Calculated properties

1. cubic RhAsTe (P2₁3): DFT-PBEsol (remark: without LO-TO splitting) highest zone-center phonon 250 cm-1
2. tetragonal PbSe₂ (I4/mcm), +1.5% strain applied along the [100] axis: GFN1-xTB (tight binding) (remark: without LO-TO splitting) highest zone-center phonon 299 cm-1
3. Mg4Se3Te (Cm), -0.5% uniaxial strain along [010]: DFT-HSE06 computed smallest direct gap 2.892 eV
4. CsKH2S2 (Pm): DFT-r2SCAN highest zone-centre vibration of the computed cell 2660 cm⁻¹, energy of mixing from KHS and CsHS in the R3m structure 26.77 meV/atom
5. rhombohedral ordered TiPtGe₀.₅Si₀.₅ (R3m), -1% (0001) biaxial strain: DFT-r2SCAN energy relative to the unstrained cell 3.559 meV/atom, mean in-plane stress, positive in tension -3.356 GPa
6. monoclinic ordered Sr₀.₇₅Ca₁.₂₅As (C2), under +1.12% shear between [010] and [001]: DFT-PBEsol energy relative to the unstrained cell 0.216 meV/atom, shear stress 0.216 GPa
7. Mg3Ga2O6 (R3m), -0.8% biaxial strain in the (0001) plane: DFT-r2SCAN strain normal to the (0001) plane 0.602 %
8. orthorhombic Y₂Rh₂PbSi (Imma): DFT-r2SCAN volume 21.1 Å³/atom
9. rhombohedral BaNi₃ (R3̄m), +2% strain applied along the [0001] axis: DFT-PBEsol lowest optical phonon at the zone centre (negative if imaginary) 46.75 cm⁻¹
10. monoclinic SrCaHf₃O₈ (Cm): DFT-r2SCAN volume 14.6 Å³/atom
11. 1T-HfS₂ (P3̄m1), -4.5% strain applied along the [112̄0] axis: PET-OMat-S+D3(BJ) (machine-learned potential) mean lattice thermal conductivity at 300 K 12.29 W/(m K), lattice thermal conductivity across the c axis at 300 K 16.82 W/(m K), lattice thermal conductivity along the c axis at 300 K 3.233 W/(m K), mean lattice thermal conductivity at 300 K with a single isotope of each element 12.38 W/(m K)
12. monoclinic ordered Hf₀.₅Ti₀.₅SeTe (P2/m), ε = +2% along [010], all other strain components zero: HSE06+D3(BJ) computed band gap 0.00 eV
13. rhombohedral RbSnBr₃ (R3̄c): DFT (LDA) volume 34.6 Å³/atom
14. NbW3Si8 (Pmmm): DFT-HSE06 (remark: without LO-TO splitting) highest zone-center phonon 450 cm-1
15. NaBaAlH6 (F-43m): DFT-r2SCAN (remark: without LO-TO splitting) highest zone-center phonon 1546 cm-1
16. trigonal Nb₂VAu₉ (P3̄m1): HSEsol computed band gap 0.00 eV
17. orthorhombic Rb₃Cu₂I₅ (Immm): DFT-PBEsol electron effective mass 0.38 m_e
18. tetragonal Sr₃BN₃ (P4/mmm): r²SCAN0 computed smallest direct gap 2.267 eV
19. tetragonal SrHfPd₂Al (I4̄m2): DFT-PBEsol volume 21.2 Å³/atom
20. cubic Nb (Fd3̄m): rSCAN volume 18.6 Å³/atom [expt.: Nb (Im-3m): volume 17.98 Å³/atom (diffraction)]
21. NaLa2TaO6 (P21/c), -2.4% biaxial strain in the (010) plane, other dimensions held: DFT-HSE06 computed band gap 5.69 eV
22. trigonal SnBi₄Se₇ (P3̄m1), same cell size and shape as SnBi₄S₇: r²SCAN+rVV10 lowest optical phonon at the zone centre (negative if imaginary) 25.92 cm⁻¹
23. tetragonal CuAgCdGeTe₄ (I4̄): DFT-PBEsol volume 29.5 Å³/atom
24. monoclinic ordered Hf₀.₇₅Zr₀.₂₅O₂ (P2/m): DFT-PBEsol (remark: without LO-TO splitting) highest zone-center phonon 783 cm-1
25. trigonal CaCo₂O₆ (P3̄1m): DFT-PBEsol volume 11.1 Å³/atom
26. GaB2As3 (P3m1): DFT-HSE06 computed smallest direct gap 1.282 eV
27. orthorhombic CsLi₂Sb (Pmmn): DFT-PBEsol elastic Debye temperature 178.2 K
28. tetragonal PdAu₂Zn (I4̄m2): DFT-r2SCAN formation energy -0.28 eV/atom
29. rhombohedral ordered In₀.₂Ga₀.₂Al₀.₆N (R3m), +1.5% (0001) biaxial strain: PET-OMAD-S (machine-learned potential) mean lattice thermal conductivity at 300 K 67.66 W/(m K), lattice thermal conductivity across the c axis at 300 K 87.90 W/(m K), mean lattice thermal conductivity at 300 K with a single isotope of each element 69.19 W/(m K)
30. hexagonal SrPdMg (P6̄m2): SevenNet-l3i5 (machine-learned potential) formation energy -0.46 eV/atom
31. Ta2NbIr (P42/mmc): DFT (LDA) (remark: doubtful: it includes the strain energy of another functional's geometry) formation energy -0.44 eV/atom
32. monoclinic SrCa₂TeSe₂ (Cm): DFT-r2SCAN formation energy -2.18 eV/atom